Simulation summary

Q: What does EAM (force field) give for Co3 Ni5 (#25)?
A: The minimum optical phonon frequency ω$_{min}$ at the Γ point (imaginary modes negative) is 94.98 cm⁻¹.

Task: estimate the LAK result for HgInGa4S8 (P-42m) (on the lattice of HgInGa4Se8).
Answer: density of states within about 0.4 eV of the Fermi energy 0.233 states/eV per atom

Q: What does r²SCAN give for Co6 Ni1 Ti5 (#71) (P = 4.5 GPa)?
A: The volume is 12 Å³/atom.

Task: estimate the HSE06 result for F6 Hg1 Pt1 (#148).
Answer: length of lattice vector a 5.300 angstrom, unit cell dimension c 14.85 angstrom, ρ 7.028 g/cm3, ⟨d$_{NN}$⟩ 1.986 angstrom, min. F–1NN distance 1.939 angstrom and longest F bond length in the first coordination shell 1.939 angstrom
As measured, it has a = 5.13, c = 14.81 Å (LiSbF6 type, powder) and a density of 7.55 g/cm³ (LiSbF6 type, powder).

Q: What does PET-OMat-S (machine-learned potential) give for Ni5 Pd1 (#189)?
A: The incompressibility is 193 GPa.

Task: estimate the r²SCAN result for Au1 Cs1 O1 (#63) (remark: doubtful).
Answer: directional harmonic mean hole mass ⟨1/m$_{h}$*⟩⁻¹ 1.921 m_e

Task: estimate the PBEsol result for Co1 Ni1 (#51) (P = 5 GPa) (remark: doubtful).
Answer: MAE (positive for easy axis) 0.009 meV/atom and MAE density (easy axis if positive) 0.140 MJ/m³
In experiments on Co0.5Ni0.5 (alloy, Fm-3m) at ambient pressure, the magnetic anisotropy constant is -0.0108 MJ/m³ (293 K, K1; composition in %).

Q: What does MACE-MPA-0 (machine-learned potential) give for Cu3 K1 P2 Rb2 (#166)?
A: The minimum optical phonon frequency ω$_{min}$ at the Γ point (imaginary modes negative) is 38.69 cm⁻¹.

Q: What does HSE06+D3(BJ) give for As3 S1 Sb1 Te5 (#160)?
A: The computed direct gap E$_{g}$,dir is 0.271 eV.

Q: What does r2SCAN+D3(BJ) give for C$_{6}$H$_{8}$N$_{2}$O$_{2}$ (#14) (P = 4 GPa)?
A: The directional harmonic mean hole mass ⟨1/m$_{h}$*⟩⁻¹ is 1.968 m_e.

Q: What does HSE06+D3 give for C$_{16}$H$_{24}$Cl$_{2}$N$_{2}$O$_{4}$ (#2) (-2% biaxial strain parallel to (001))?
A: The length of lattice vector a is 5.100 angstrom, the length of lattice vector b is 8.557 angstrom, the unit cell dimension c is 10.45 angstrom, the ρ is 1.536 g/cm3, the ⟨d$_{NN}$⟩ is 1.149 angstrom and the min. O–1NN distance is 1.237 angstrom.
Measurements on C16H24Cl2N2O4 (P-1) find a = 5.124, b = 8.706, c = 10.451 Å (on the paper's own axes).

Task: estimate the SevenNet-0 (machine-learned potential) result for HfAg3 (Pm-3m).
Answer: Hill-averaged shear modulus G$_{H}$ 27.91 GPa, Hill-averaged Young's modulus 76.77 GPa, C$_{11}$ 124.8 GPa, C$_{12}$ 91.64 GPa, C$_{44}$ 39.53 GPa and Poisson's ratio from the Hill-averaged bulk and shear moduli 0.375

Q: What does r²SCAN give for Ni1 Sc5 (#12) (P = 2 GPa)?
A: The computed band gap is 0.0 eV.

Task: estimate the optPBE-vdW result for Cd2 In1 O6 Sb1 (#146).
Answer: directional harmonic mean hole mass ⟨1/m$_{h}$*⟩⁻¹ 2.512 m_e, Hill-averaged shear modulus G$_{H}$ 59.72 GPa, Hill-averaged Young's modulus 156.5 GPa, C$_{11}$ 253.3 GPa and C$_{12}$ 124.8 GPa

Q: What does PET-MAD-S 1.6 (machine-learned potential) give for As1 Mg2 P3 Pb2 (#5)?
A: The minimum optical phonon frequency ω$_{min}$ at the Γ point (imaginary modes negative) is 58.55 cm⁻¹.

Q: What does r²SCAN give for As6 Pb6 Ra1 Sr2 (#162)?
A: The ΔE$_{f}$ is -0.5 eV/atom.